Experiment gives MoBr3 (Pmmn) a volume of 28.53 Å³/atom (diffraction). At the AM05 level, molybdenum(III) bromide (space group Pm-3m, no. 221) (remark: not the ground state) shows a volume of 31.8 Å³ per atom.

At the hybrid DFT (HSE06) level, As2CdLi2Mg (space group P-4m2, no. 115) shows a formation energy of -0.72 eV per atom.

At the GW (G0W0 from r²SCAN) level, CNNaO (space group Cmcm, no. 63) shows a calculated band gap of 8.21 eV.

According to r²SCAN+D3(BJ), H4Pb (space group C2/c, no. 15) (under 2 GPa) has a volume of 12.4 Å³ per atom.